Calculated properties

crystal & space group & method & V/N [A^3/atom] & measured \\
\hline
orthorhombic SiC (carborundum) & I2$_1$2$_1$2$_1$ & GGA-PBEsol & 10.9 & SiC (R3m): volume = 10.35 Å³/atom (diffraction) \\
Rb2TeBr3Cl3 & Cm & r²SCAN & 33.4 & - \\